Simulation summary

Zr4Ni2In5 in P2/m; DFT (PBE); largest atomic spin magnetic moment 0.000 μ_B
NiO in Fm-3m; DFT (PBE) (remark: not the ground state; doubtful); largest atomic spin magnetic moment 1.463 μ_B; Voigt-Reuss-Hill Poisson ratio ν_VRH 0.364; polycrystalline longitudinal elastic wave velocity v_l 5.959 km/s; S-wave velocity of the polycrystalline material 2.751 km/s; Debye temperature (elastic) 437.9 K [experiment: ordered moment 2 μB (for Ni, bulk), Poisson's ratio 0.28 (single crystal, 298 K), longitudinal speed of sound 6.6 km/s (293 K), transverse speed of sound 3.68 km/s (293 K), Debye temperature 578 K (NaCl structure, from elastic constants, from measured elastic constants)]
RbNiRhF6 in Imma; PBE+U; largest atomic spin magnetic moment 1.830 μ_B
LaBiFe2O6 in R3, -4.5% biaxial strain in the (11-20) plane; DFT (PBE); largest atomic spin magnetic moment 3.599 μ_B; total energy per atom referenced to zero strain 32.50 meV per atom; average in-plane normal stress (+ tensile, − compressive) -9.727 GPa